First-principles data

Calculations on Ba2FeNbO6 (P4/mmm) (spins ferromagnetic) with PBE yield a magnetic moment per atom of 0.42 Bohr magnetons per atom.
Calculations on a sheet of Mo3ReS8 (-1% biaxial strain in its plane) with PBE yield a vacuum work function of 4.20 eV.
With LDA, we obtain for SiTi (Fm-3m, No. 225) (-1% (001) biaxial strain) a density of states at the Fermi energy of 0.275 states/eV per atom, a Fermi-surface average of v_F of 3.459 10⁵ m/s, a strain energy of 3.281 meV per atom and a ⟨σ_∥⟩ (tension positive) of -3.488 GPa.
Experimentally, unstrained Ge (Fd-3m) has a volume of 22.63 Å³/atom (298 K, diffraction). Calculations on hexagonal-diamond Ge (P63/mmc) (-0.75% uniaxial strain along [11-20]) with Tersoff (force field) yield a cell volume per atom of 22.5 Å³/atom.